PtSi<sub>2</sub> (space group Pnnm, No. 58), Ir dopant on a Pt site (IrPt), 1-in-8 replacement / HSE06 hybrid DFT / density of states within about 0.4 eV of the Fermi level 0.252 states/eV per atom
full-Heusler AuBa<sub>2</sub>Sb (110), t<sub>film</sub> = 14.3 Å / r2SCAN meta-GGA / surface energy 0.50 J/m²
CoPt3 (space group P4/mmm), (110) surface, 7.7 Å film / r2SCAN meta-GGA / spin polarisation near the Fermi level -23.49 % / largest spin moment on one atom 2.266 μB
AuCsI<sub>4</sub>O<sub>12</sub> (space group C2, No. 5), neutral vacancy on the I sublattice (VI) (site 1 of 2), supercell size: 36 atoms / DFT-LDA / calculated widest gap near the Fermi level 1.087 eV / calculated gap between filled and empty levels 1.087 eV [expt.: undoped AuCsI4O12 (C2): band gap 2.6 eV]